Computed values

Formula & Symmetry & System & Theory & Calculated VBM–CBM gap [eV] & measured \\
\hline
gamma-Si3N4 & - & under 20 GPa pressure & vdW-DF & 3.77 & Si3N4 (c (cubic), Fd-3m) at ambient pressure: band gap = 4.8 eV \\
PbHfO3 & Pm-3m & with the lattice vectors of PbTiO3 & r2SCAN & 2.96 & unstrained PbHfO3 (perovskite, Pbam): band gap = 3.4 eV (optical measurement) \\
Mg2GeSiN4 & Pc & under 10 GPa pressure & HSE06@PBE & 5.34 & - \\
MgCdSn2O6 & R3 & +2% biaxial strain in the (0001) plane, other dimensions held & PBE & 1.33 & - \\
AlBN2 & R3m & - & PBE0@PBE & 5.10 & - \\
W4Se5Te3 & P3m1 & uniaxial strain ∥ [1-100]: -1% & HSE06 & 1.05 & - \\
W2SSe3 & P3m1 & - & HSE06@PBE & 1.23 & - \\
CoRh & C2/m & - & PBE & 0.00 & - \\
LaAu3SiAl & P2/m & uniaxial strain ∥ [100]: -4.5% & optB88-vdW & 0.00 & - \\
NaSb & P6_3/mmc & starting prototype: wurtzite & HSE06 & 0.00 & NaSb (monoclinic, P21/c): band gap = 0.8 eV (approximate) \\
ZrSSe & P3m1 & +2.4% uniaxial strain along [11-20] & HSE06 & 1.12 & unstrained ZrSSe (alloy, P-3m1): band gap = 1.32 eV (optical absorption) \\
Ag2PbSnSe4 & I-4 & +2.25% shear strain between [110] and [001] & HSE06@PBE & 1.12 & - \\
BaCaZr2O6 & Cmmm & - & r2SCAN+D3(BJ) & 3.72 & - \\
GaAlSb2 & P3m1 & - & PBE0 & 1.26 & - \\
TiMoCN & P3m1 & on the lattice of ZrMoCN & PBEsol & 0.00 & - \\
PbSi3CGe3 & Pmm2 & +2% biaxial strain in the (100) plane & LDA & 0.00 & - \\